DFT results

Crystal, Space group, Case, Method, Result, lab value
CsMgF3 (cesium magnesium fluoride), "Pm-3m, no. 221", -, GGA-PBEsol, volume 15 Å³/atom, -
Br2 I1 Pb1 Rb1, "P4/mmm, no. 123", -, GW (G0W0@PBE), calculated band gap 2.3 eV, -
hexagonal tungsten disilicide, -, -, MACE-MPA-0 (machine-learned potential), volume 13 Å³/atom, WSi2 (I4/mmm): volume 13.48 Å³/atom (diffraction)
Mo4S3Te5, Cm, -0.75% uniaxial strain along [100], HSE06@PBE, calculated smallest direct gap 0.673 eV, -